Calculated properties

Sr2PBr (R-3m) by DFT-LDA -> calculated band gap 1.35 eV
α-germanium monotelluride, +1% biaxial strain in the (11-20) plane by DFT (PBEsol) -> bulk modulus 40 GPa [experimental value: unstrained GeTe (R3m): bulk modulus = 36.7 GPa (resonant ultrasound spectroscopy at room temperature)]
zinc blende ZnSe, -1% uniaxial strain along [001] by rSCAN -> mean electron mass 0.13 electron masses [experimental value: unstrained ZnSe (cubic, F-43m): electron mass = 0.17 m_e]
ordered KLiTe0.5S0.5 (Imma) by DFT (PBEsol) -> mean distance from S to its 4 nearest neighbours 2.502 Å